DFT results

[PBE+D3(BJ)] willemite-II silicon nitride: volume = 9.6 Å³ per atom [experiment: Si3N4 (P63/m): volume = 10.40 Å³/atom (295 K, diffraction)]
[DFT-PBE] ordered Zr₀.₅Ti₀.₅S₂ (space group P4/nbm, No. 125), starting space group: Pban: energy relative to the P4/nbm structure = 0.000 meV/atom
[DFT-PBEsol] NaLiAsPN₄ (space group I-4, No. 82), under uniaxial strain of +1.5% in the [001] direction, other dimensions fixed: mean electron mass = 0.51 electron masses
[PET-MAD-S 1.6 (machine-learned potential)] As₂S₃ (arsenic trisulfide), 2D sheet, +2% in-plane uniaxial strain perpendicular to the shortest lattice vector (remark: doubtful: it relaxed to a cell whose proportions differ from the given one's by over 8%; without LO-TO splitting): top optical phonon = 390 cm⁻¹
[revPBE] NiPS₃ (nickel phosphorus trisulfide), 2D sheet (remark: not the ground state): net moment = 0.40 μB per atom
[DFT-PBEsol] Nb₂WTiO₈ (space group Pmmm, No. 47): density of states within about 0.4 eV of the Fermi level = 0.521 states/eV per atom
[DFT-PBE] cotunnite-type strontium hydride (space group Pnma, No. 62): longest distance from H to its first shell of neighbours = 3.041 Å
[vdW-DF-C09] HfPtSe₄ (space group C2/m, No. 12), (100) biaxial strain, ε = -1%: volume = 22.3 Å³ per atom
[DFT (LDA)] Pt₃Al₇ (space group Im-3m, No. 229), fixed Pt₃Ga₇ cell: mean distance to the nearest neighbour = 2.542 Å, mean distance from the Al site to its first shell of neighbours = 2.641 Å
[DFT-PBEsol] Pt₃Ag (space group Cmmm, No. 65), uniaxial strain ∥ [001]: -1.5%: density of states within about 0.2 eV of the Fermi level = 0.866 states/eV per atom, energy relative to the unstrained cell = 3.348 meV/atom, uniaxial stress, positive in tension = -4.877 GPa
[DFT (LDA)] ordered Zr₀.₅Ti₀.₅I₄ (space group P2, No. 3): energy of formation = -1.22 eV per atom
[DFT (r2SCAN)] ceria (CeO2) (space group Fm-3m), +2% uniaxial strain along [110]: lowest optical phonon at the zone centre (negative if imaginary) = 258.2 cm⁻¹
[DFT-PBE] Eu₃GaO (space group Pm-3m, No. 221), uniaxial strain ∥ [111]: +1.5% (remark: doubtful): density of states within about 0.2 eV of the Fermi level = 2.000 states/eV per atom, spin polarisation near the Fermi level = 55.66 %
[PET-OMat-S (machine-learned potential)] Al₂AgCu (space group P-6m2, No. 187): bulk modulus = 102 GPa
[DFT (LDA)] gamma′-TaCo₃: density of states within about 0.2 eV of the Fermi level = 0.983 states/eV per atom, mean Fermi velocity = 2.665 10⁵ m/s
[DFT (LDA)] SnHfO4 (space group Cmmm), on the lattice of SnGeO4: calculated band gap = 3.31 eV